LaLuTa2O8 (C2, No. 5) was studied in PBEsol, where its ΔHf equals -3.25 eV per atom. In4GaAlSb6 (P3m1, No. 156) was studied in revTPSS (remark: doubtful: it includes the strain energy of another functional's geometry), where its ΔHf equals -0.02 eV per atom. Within WC, ZrSi5C3Ge3 (Pm, No. 6) (remark: doubtful: it includes the strain energy of another functional's geometry) is found to have a ΔHf of 0.20 eV per atom. Within LDA, ordered Sn0.5Ge0.5N (P-6m2, No. 187) is found to have a ΔHf of 0.48 eV per atom. Within PBE, Heusler Cu2NiSn is found to have a ΔHf of 0.04 eV per atom. Experimentally, Cu2NiSn (alloy, Fm-3m) has a formation enthalpy of -56.39 kJ/mol (298 K, tin solution drop calorimetry). Within PBEsol, CrVCN (Cm, No. 8) (remark: not the ground state) is found to have a ΔHf of -0.53 eV per atom. Within PBE, CdHg2SeTe2 (P3m1, No. 156) is found to have a ΔHf of -0.29 eV per atom. Within PBE+U, Eu12Zn6Ge (Im-3, No. 204) is found to have a ΔHf of -0.19 eV per atom. Within rVV10, SnSeTe (P-3m1, No. 164) is found to have a ΔHf of -0.12 eV per atom. Cd2AsF (P-6m2, No. 187) was studied in PBE, where its ΔHf equals -0.82 eV per atom. Within PBEsol, ordered Zr0.5Ti0.5N (R-3m, No. 166) (remark: doubtful: it includes the strain energy of another functional's geometry) is found to have a ΔHf of -1.92 eV per atom. NaAgClBr (R3m, No. 160) was studied in PBE+D3, where its ΔHf equals -1.24 eV per atom.